First-principles data

When Ba<sub>2</sub>O<sub>6</sub>ScTa (No. 123) is calculated with PBE0, the calculated E<sub>g</sub> (direct) is 3.268 eV. As measured, Ba2O6ScTa (Fm-3m) has a band gap of 4.66 eV (powder, diffuse reflectance).
When CoPt (No. 164) (ε<sub>biax</sub> = +1% in the (0001) plane, all other strains zero) is calculated with LAK, the net spin moment is 1.18 μ_B/atom. When unstrained CoPt (CuAu type, P4/mmm) is measured, the saturation moment per atom is 1 μB (0 K, ordered state).
We ran r2SCAN+rVV10 on CdHg<sub>4</sub>SeTe<sub>4</sub> (No. 44) and found that its enthalpy of formation is -0.25 eV atom⁻¹.
When WSi2 (Cmcm) is calculated with RPA@r2SCAN, the enthalpy of formation is 0.02 eV atom⁻¹. In the lab, WSi2 (I4/mmm) shows a formation enthalpy of -91.8 kJ/mol.